First-principles data

C12H12CdI2N6 (P-1, no. 2)
functional: r²SCAN+rVV10
elastic constant (C45): -5.5 GPa
elastic constant (C46): 2.1 GPa
elastic constant (C56): -0.8 GPa

NiZnSi (Pnma, no. 62)
functional: r²SCAN
interband ε2 (0.5 eV): 40
interband ε2 (0.75 eV): 63
interband ε2 (1 eV): 47
interband ε2 (1.25 eV): 32
interband ε2 (1.5 eV): 24
interband ε2 (2 eV): 22

Ba2Cd2O2SeS (P3m1, no. 156)
functional: r²SCAN+rVV10 shifted to the HSE06 gap
refractive index at 589 nm (across c): 2.35
refractive index at 589 nm (along c): 2.16

BaMgZn2F8 (P-1)
functional: r²SCAN
field gradient Vzz (Ba): 18.4 ×10²¹ V/m²
field gradient's asymmetry (Ba): 0.76
quadrupole coupling size (Ba): 105 MHz
highest NQR line (Ba): 57.4 MHz
field gradient Vzz (Mg): 1.09 ×10²¹ V/m²
field gradient's asymmetry (Mg): 0.95

ScHf4Zn5 (P4/mmm, no. 123)
functional: r²SCAN
absorption of a small sphere in water (400 to 700 nm): 14 μm²/μm³
absorption of a small sphere in water (700 to 1350 nm): 4.0 μm²/μm³

CeFe2Al10 (Cmcm)
functional: r²SCAN
states at the Fermi level: 0.25 per eV per atom

RhPtZnAl (P4mm, no. 99)
functional: r²SCAN
states at Fermi level with spin-orbit coupling: 0.28 per eV per atom
cohesive energy with spin-orbit coupling: 4.71 eV/atom

Cs2UI5Cl (I4mm, no. 107)
functional: r²SCAN+U
nearest neighbours (U–Cl): 2.58 Å
nearest neighbours (U–I): 3.00 Å
nearest neighbours (Cs–I): 4.18 Å

BaZnP14 (Pnma, no. 62)
functional: r²SCAN
electron mass (along b): 0.53 m_e
electron mass (along c): 0.77 m_e
electron mass (along a): 5.6 m_e

SrZnO2 (Pna21)
functional: GW (G₀W₀@r²SCAN)
calculated band gap: 4.13 eV
measured: SrZnO2 (Pnma): band gap 3.95 eV (nanostructure, optical absorption edge)

Am3TaO6 (P2_1/c, no. 14)
functional: r²SCAN shifted to the HSE06 gap
refractive index at long wavelengths: 3.30
electronic permittivity: 10.9
refractive index at 589 nm: 2.73
birefringence at long wavelengths: 0.698
birefringence at 589 nm: 0.682
onset of direct absorption at 1 per μm: 0.96 eV

CsBiFeCl6 (C2, no. 5)
functional: r²SCAN+U+rVV10
quadrupole coupling size (Bi): 31.8 MHz
highest NQR line (Bi): 5.28 MHz
field gradient Vzz (Fe): 21.2 ×10²¹ V/m²
field gradient's asymmetry (Fe): 0.10

CaY2Se3 (P-3m1)
functional: r²SCAN
interband ε2 (0.5 eV): 17
interband ε2 (0.75 eV): 4.1
interband ε2 (1 eV): 5.9
interband ε2 (1.25 eV): 31
interband ε2 (1.5 eV): 11
interband ε2 (2 eV): 3.1

MgCuSn2P4 (I-4, no. 82)
functional: r²SCAN
volume: 23.0 Å³ per atom

Ga2Te5 (C2/m, no. 12)
functional: r²SCAN+rVV10 shifted to the HSE06 gap
refractive index at long wavelengths: 3.58
electronic permittivity: 12.8
refractive index at 589 nm: 5.05
birefringence at long wavelengths: 0.914
birefringence at 589 nm: 3.023
onset of direct absorption at 1 per μm: 1.25 eV

ScAg6Si2 (P4/mmm)
functional: r²SCAN
states at the Fermi level: 0.34 per eV per atom

La6PSe3S2 (C2/m, no. 12)
functional: r²SCAN+rVV10
nearest neighbours (La–P): 2.92 Å
nearest neighbours (La–S): 2.93 Å
nearest neighbours (La–Se): 3.07 Å

Sr2Sb2O7 (Imma)
functional: r²SCAN
nearest neighbours (Sb–O): 1.93 Å
nearest neighbours (Sr–O): 2.37 Å

filled skutterudite NdOs4P12
functional: r²SCAN
mean Bader basin volume (Nd): 17.7 Å³
mean Bader basin volume (Os): 16.5 Å³
mean Bader basin volume (P): 15.2 Å³

Cd2Zn2TeSe3 (C2, no. 5)
functional: r²SCAN+rVV10 shifted to the HSE06 gap
refractive index at long wavelengths: 2.56
electronic permittivity: 6.53
refractive index at 589 nm: 2.83
birefringence at long wavelengths: 0.026
birefringence at 589 nm: 0.023
onset of direct absorption at 1 per μm: 1.85 eV

C12H8O2N4 (C2/m, no. 12)
functional: r²SCAN+rVV10
bulk modulus: 17 GPa

U2ClF6 (C2/m, no. 12)
functional: r²SCAN+U
mean Bader basin volume (U): 17.2 Å³
mean Bader basin volume (Cl): 29.1 Å³
mean Bader basin volume (F): 13.4 Å³

Sr2Pt5Au5 (Pmmm, no. 47)
functional: r²SCAN
reflectance (450 nm): 54 %
reflectance (550 nm): 57 %
reflectance (633 nm): 58 %
reflectance (650 nm): 58 %

TaNbPtAu (P4mm)
functional: r²SCAN
interband ε2 (0.5 eV): 72
interband ε2 (0.75 eV): 30
interband ε2 (1 eV): 30
interband ε2 (1.25 eV): 28
interband ε2 (1.5 eV): 21
interband ε2 (2 eV): 23

CoRu5Al6 (Immm)
functional: r²SCAN
remark: metallic, and in good metals electrons carry most of the heat
bulk over shear modulus: 1.81
longitudinal sound speed: 6.75 km/s
transverse sound speed: 3.81 km/s
mean sound speed: 4.23 km/s
Debye temperature: 536 K
minimum lattice thermal conductivity: 1.4 W/(m K)

Ti4AuGeN2 (P-6m2, no. 187)
functional: r²SCAN
reflectance (450 nm): 52 %
reflectance (550 nm): 56 %
reflectance (633 nm): 51 %
reflectance (650 nm): 52 %

La6PtSe3S2 (C2/m, no. 12)
functional: r²SCAN+rVV10
bulk modulus: 76 GPa

SbAs2P (P4mm, no. 99)
functional: r²SCAN
colour CIELAB (L*): 90
colour CIELAB (a*): 0.00
colour CIELAB (b*): 2
colour CIELAB (C*): 2

SrPdSn2 (Cmcm, no. 63)
functional: r²SCAN
nearest neighbours (Pd–Sn): 2.78 Å
nearest neighbours (Sr–Pd): 3.26 Å

K2SrP2O7 (P21/c)
functional: r²SCAN
field gradient Vzz (Sr): 2.29 ×10²¹ V/m²
field gradient's asymmetry (Sr): 0.77
quadrupole coupling size (Sr): 16.9 MHz
highest NQR line (Sr): 2.68 MHz

FePt5P (P4/mmm, no. 123)
functional: r²SCAN
nearest neighbours (Pt–P): 2.44 Å
nearest neighbours (Fe–Pt): 2.76 Å

Pt2CuGa3 (R-3c, no. 167)
functional: r²SCAN
electrons per atom (filled shells, Pt 5d): 9.0
band centre from the Fermi level (filled shells, Pt 5d): -3.85 eV
electrons per atom (filled shells, Cu 3d): 9.7
band centre from the Fermi level (filled shells, Cu 3d): -3.43 eV
electrons per atom (filled shells, Ga 4s): 1.3
band centre from the Fermi level (filled shells, Ga 4s): -6.45 eV